Simulation summary

formula & symmetry & functional & elastic shear modulus [GPa] & elastic modulus (E) [GPa] & Poisson's ratio & crystallographic density D$_x$ [g cm⁻³] & modulus of hydrostatic compression [GPa] & universal anisotropy index A^U & measured \\
\hline
Sr$_3$Te$_4$O$_{11}$ & P$\bar{1}$, no. 2 & r²SCAN & 22.9 & 57.7 & 0.26 & 5.22 & 38.3 & 1.0 & - \\
SrPt$_6$B$_2$ & P6/mmm, no. 191 & r²SCAN & 48.9 & 134 & 0.37 & 14.1 & 171 & 2.9 & - \\
HfRh$_4$In$_3$ & I4/mmm, no. 139 & r²SCAN & 73.6 & 194 & 0.32 & 11.7 & 178 & 0.75 & - \\
CaLaSbTe & R3m, no. 160 & r2SCAN+rVV10 & 28.1 & 70.0 & 0.25 & 5.26 & 46.1 & 0.75 & - \\
AsP & C2/m & r2SCAN+rVV10 & 22.4 & 52.9 & 0.18 & 3.74 & 10.9 & 11 & - \\
La3CoGa3Si2 & P-62m & r²SCAN & 36.9 & 94.8 & 0.28 & 6.32 & 71.7 & 2.0 & - \\
SrCuZn$_2$Al & Imm2, no. 44 & r²SCAN & 28.7 & 74.6 & 0.30 & 5.24 & 61.7 & 0.97 & - \\
Cr$_2$CoB$_2$ & P4/mbm, no. 127 & r²SCAN & 179 & 436 & 0.21 & 6.84 & 253 & 0.52 & - \\
TiVSn & I4/mmm, no. 139 & r²SCAN & 37.1 & 99.5 & 0.34 & 6.64 & 105 & 8.1 & - \\
Ag2Al & Cm & r²SCAN & 38.3 & 103 & 0.34 & 8.10 & 107 & 0.14 & Ag2Al (Mg type (hP2), P63/mmc): density 8.12 g/cm³ \\
Ca$_6$Mg$_5$Ga & Immm, no. 71 & r²SCAN & 17.1 & 42.6 & 0.25 & 2.00 & 28.4 & 3.0 & - \\
La2MgCBi & P4/mmm & r2SCAN+rVV10 & 45.4 & 112 & 0.23 & 6.90 & 70.4 & 0.30 & - \\
Ba$_8$As$_4$OF$_2$ & I4/mmm, no. 139 & r2SCAN+rVV10 & 12.2 & 33.6 & 0.37 & 5.20 & 44.5 & 7.9 & - \\
zinc-blende CuBr & - & r²SCAN & 11.6 & 32.3 & 0.39 & 5.27 & 49.6 & 1.4 & density 5.05 g/cm³, bulk modulus 38.7 GPa \\
InTi$_4$Te$_8$ & R$\bar{3}$m, no. 166 & r2SCAN+rVV10 & 19.9 & 47.3 & 0.19 & 5.71 & 22.3 & 1.4 & - \\
Ba$_2$Pd$_6$AsP & R$\bar{3}$m, no. 166 & r²SCAN & 28.1 & 76.9 & 0.37 & 8.06 & 96.4 & 0.76 & - \\
C$_7$H$_4$O$_2$SZn & C2/c, no. 15 & r2SCAN+rVV10 & 4.3 & 11.4 & 0.33 & 2.07 & 10.4 & 5.2 & - \\
V$_5$Mo$_4$Zn & P4/mmm, no. 123 & r²SCAN & 65.3 & 177 & 0.35 & 8.22 & 196 & 0.56 & - \\
ramsdellite-type TiO$_2$ & - & r²SCAN & 59.8 & 147 & 0.23 & 3.90 & 81.0 & 2.2 & density 3.87 g/cm³ (TiO2-R (ramsdellite)), bulk modulus 309 GPa (quasi-hydrostatic compression in a laser-heated diamond anvil cell); TiO2 (rutile, P42/mnm): shear modulus 112.4 GPa (ultrasonic), Young's modulus 293 GPa, Poisson's ratio 0.28 \\
LaRu$_2$Zn$_2$C & P4/mmm, no. 123 & r²SCAN & 90.8 & 228 & 0.26 & 8.47 & 153 & 0.25 & - \\
Nb$_2$PdAu & P4/mmm, no. 123 & r²SCAN & 80.6 & 213 & 0.32 & 12.2 & 200 & 2.0 & - \\
Y2CuGa3 & P3m1 & r²SCAN & 58.2 & 141 & 0.22 & 6.31 & 81.2 & 0.45 & - \\
Nb3W2Mo2 & P-1 & r²SCAN & 89.2 & 238 & 0.34 & 12 & 241 & 0.52 & - \\
BaSrPd2In2 & P-3m1 & r²SCAN & 5.9 & 17.0 & 0.43 & 6.47 & 35.8 & 6.9 & - \\
Y$_{10}$Si$_3$Se$_7$ & C2/m, no. 12 & r²SCAN & 51.0 & 125 & 0.23 & 5.19 & 77.1 & 0.75 & - \\
VNi$_5$Cu$_2$ & I4/mmm, no. 139 & r²SCAN & 90.3 & 237 & 0.31 & 9.00 & 213 & 1.2 & - \\
NiPd$_2$Zn$_3$ & P4/mmm, no. 123 & r²SCAN & 54.9 & 148 & 0.35 & 9.84 & 164 & 2.7 & - \\
Y$_3$MnGa$_{12}$ & P4/mmm, no. 123 & r²SCAN & 35.2 & 90.6 & 0.29 & 6.57 & 71.0 & 0.12 & - \\
BaMgIrO6 & P312 & r²SCAN & 28.2 & 74.9 & 0.33 & 5.55 & 68.1 & 1.5 & - \\
Ti5Ni4P4 & I4/m & r²SCAN & 111 & 279 & 0.26 & 6.01 & 195 & 0.11 & - \\
YPt$_2$ZnGa & I$\bar{4}$m2, no. 119 & r²SCAN & 28.8 & 80.6 & 0.40 & 11.2 & 128 & 0.78 & - \\
Sc$_4$Pt$_2$Zn & R$\bar{3}$m, no. 166 & r²SCAN & 37.0 & 99.6 & 0.35 & 7.67 & 107 & 0.26 & - \\